{"compound": "Pt3Zr3Ge2C", "space_group": "I-4m2, tetragonal", "method": "PET-OMAD-S (machine-learned potential)", "volume [Å³/atom]": 18.2}
{"compound": "AlGaP2", "space_group": "P-4m2, tetragonal", "system": "(001) plane strained biaxially by -0.5%", "method": "PET-OMAD-S (machine-learned potential)", "volume [Å³/atom]": 20.2}
{"compound": "Pt4InHf5", "space_group": "C2/m, monoclinic", "method": "PBEsol", "volume [Å³/atom]": 20.6}
{"compound": "CaSrTe2", "space_group": "R-3m, rhombohedral", "method": "PBEsol", "volume [Å³/atom]": 33.7}
{"compound": "pyrite-type PbO2", "method": "r²SCAN", "volume [Å³/atom]": 12.9, "lab value": "PbO2 (P42/mnm): volume 13.88 Å³/atom (diffraction)"}
{"compound": "FeCo2Pt", "space_group": "P4/mmm", "method": "LDA", "volume [Å³/atom]": 11.5}
{"compound": "Fe6Ti3TaSc2", "space_group": "I4mm, tetragonal", "method": "PBEsol", "volume [Å³/atom]": 13.3}
{"compound": "Zn6TiMg", "space_group": "P4/mmm, tetragonal", "method": "MS-B86bl", "volume [Å³/atom]": 15.2}
{"compound": "RuZrCl6", "space_group": "P31m, trigonal", "method": "rVV10", "volume [Å³/atom]": 24.7}
{"compound": "Mo2Nb3", "space_group": "Fmmm, orthorhombic", "method": "PET-OMAD-S (machine-learned potential)", "volume [Å³/atom]": 16.5}
{"compound": "HgCd2Se3", "space_group": "Cm, monoclinic", "method": "HISS+SOC", "volume [Å³/atom]": 28.5}
{"compound": "NiPd", "space_group": "R-3m", "method": "PET-OMat-S (machine-learned potential)", "volume [Å³/atom]": 13.2}